| crystal | space group | case | functional | result | measured |
|---|---|---|---|---|---|
| rock-salt LaP | Fm-3m | +1.5% uniaxial strain along [001], other dimensions held | MACE-MPA-0 (machine-learned potential) | strain energy 2.768 meV/atom; uniaxial stress (tension positive) 2.075 GPa | - |
| rock-salt TiC | Fm-3m | +3.38% shear strain between [110] and [001] | PBEsol | density of states N(E) averaged over approximately E_F ± 0.2 eV 0.151 states/eV per atom; mean Fermi speed 5.379 10⁵ m/s; direction-averaged Drude plasma frequency 3.676 eV; orientationally averaged ρλ figure of merit 22.63 10⁻¹⁶ Ω m²; strain energy 5.936 meV/atom; τ 5.755 GPa | - |
| LiZnPS4 | I-4 | under an applied pressure of 4.5 GPa | PBEsol | cell parameter a 5.483 angstrom; unit cell dimension c 8.655 angstrom; crystallographic density D_x 2.955 g/cm³; mean distance to the closest neighbouring atom 2.111 angstrom; shortest center-to-vertex distance in the S coordination polyhedron 2.039 angstrom; longest S bond length in the first coordination shell 2.305 angstrom | LiZnPS4 (I-4) at ambient pressure: a = 5.738, c = 8.914 Å (diffraction) |
| GaInP2 | P3m1 | - | PBEsol | transverse acoustic velocity v_T in polycrystalline form 2.949 km s⁻¹; θ_D^el 345.4 K | - |
| rock-salt LiCl | - | (110)-plane biaxial strain: -1.5% | HSE06@PBE | theoretical E_g (direct) 7.814 eV | unstrained LiCl (rock salt, Fm-3m): band gap 9.4 eV (mostly low-temperature values) |
| ScB2 | P6/mmm | on the lattice of YB2 | PBEsol | mean distance to the closest neighbouring atom 2.156 angstrom; avg. NN distance at the Sc site (12 neighbors) 2.687 angstrom | - |
| W2RhAl5 | P4/mmm | - | PBEsol | formation energy from the elements -0.11 eV per atom | - |
| Cu3Au-type HfRh3 | - | (001) biaxial strain, ε_∥ = -3.6%, ε_⊥ = 0 | PBEsol | ρλ figure of merit for basal-plane transport 6.745 10⁻¹⁶ Ω m²; ρλ along the c-axis 7.294 10⁻¹⁶ Ω m²; strain energy 73.33 meV/atom; mean in-plane stress σ_∥ (positive = tensile) -24.35 GPa | - |
| ZnO | F-43m | - | PBEsol | electron band mass 0.11 m₀ | ZnO (hexagonal, P63mc): electron mass 0.27 m_e (300 K) |
| ScAlN2 | R-3m | +1.12% shear strain between [0001] and [11-20] | PBE | theoretical E_g (direct) 2.562 eV | - |
| body-centered tetragonal In | - | - | PBEsol | density of states N(E) averaged over approximately E_F ± 0.2 eV 0.448 states/eV per atom; mean Fermi speed 15.11 10⁵ m/s; direction-averaged Drude plasma frequency 10.73 eV; unscreened plasma energy in the basal plane 10.90 eV; ħω_p,c 10.37 eV; orientationally averaged ρλ figure of merit 6.942 10⁻¹⁶ Ω m² | plasma energy 10.9 eV (unrestricted Drude plus two-Lorentz fit) |
| L12 TaCo3 | Pm-3m | +1% uniaxial strain along [001] | PBE | volume 12.1 Å^3/atom | unstrained TaCo3 (Pm-3m): volume 12.36 Å³/atom (diffraction) |